DFT results

Calculations on TiSn₃S₈ (Pm, No. 6) with PBE+D3(BJ) yield an atomic volume of 21.7 Å3/atom.
With DFT (PBEsol), we obtain for ZrGeO4 (Cmmm) (at 1.5 GPa) an atomic volume of 11.1 Å3/atom. In experiments on ZrGeO4 (I41/a) at ambient pressure, the volume is 10.41 Å³/atom (diffraction).
Calculations on SrCaRu₂O₆ (I4̄2m, No. 121) (+2% biaxial strain in the (001) plane) with SevenNet-l3i5 (machine-learned potential) yield an atomic volume of 12.4 Å3/atom.
Calculations on Ga₂AlPAs₂ (Cm, No. 8) (+2% biaxial strain in the (001) plane) with GFN1-xTB (tight binding) yield an atomic volume of 23.2 Å3/atom.
Calculations on GeBi2Sb2I2 (R-3m) with rev-vdW-DF2 yield an atomic volume of 33.5 Å3/atom.
Calculations on AuCuNiSn (F-43m) with DFT (PBE) yield an atomic volume of 15.9 Å3/atom.
With DFT (PBEsol), we obtain for WVSe4 (P21/c) (spins ferromagnetic) an atomic volume of 18.8 Å3/atom.
Calculations on Al₂B₂N₃Sb (Amm2, No. 38) (at 6 GPa) with PET-OMAD-S (machine-learned potential) yield an atomic volume of 12.9 Å3/atom.
With rev-vdW-DF2, we obtain for MoReS₂Te₂ (P6̄m2, No. 187) an atomic volume of 22.0 Å3/atom.
With DFT (PBE), we obtain for HfGa₄ (Im3̄m, No. 229) an atomic volume of 24.7 Å3/atom.
With SevenNet-l3i5 (machine-learned potential), we obtain for Y₄PN₃ (Pm3̄m, No. 221) an atomic volume of 17.0 Å3/atom.
Calculations on AuCu3Sn4 (C2/m) with DFT (PBEsol) yield an atomic volume of 19.3 Å3/atom.
With DFT (PBE), we obtain for In₃GaSbAs₃ (R3m, No. 160) (-1% biaxial strain in the (0001) plane) an atomic volume of 29.3 Å3/atom.
Calculations on gaspéite (nickel(II) carbonate) (+1% uniaxial strain along [11-20]) with DFT (PBEsol) yield an atomic volume of 8.8 Å3/atom. Experiment gives unstrained NiCO3 (R-3c) a volume of 9.05 Å³/atom (diffraction).
With DFT (PBE), we obtain for rhombohedral BiFeO3 (R3c) (at 10 GPa) an atomic volume of 11.7 Å3/atom. Experiment gives BiFeO3 (R3c) at ambient pressure a volume of 12.40 Å³/atom (10 K, diffraction).
Calculations on Ba2PdHgO4 (P4/mmm) with SevenNet-0 (machine-learned potential) yield an atomic volume of 20.3 Å3/atom.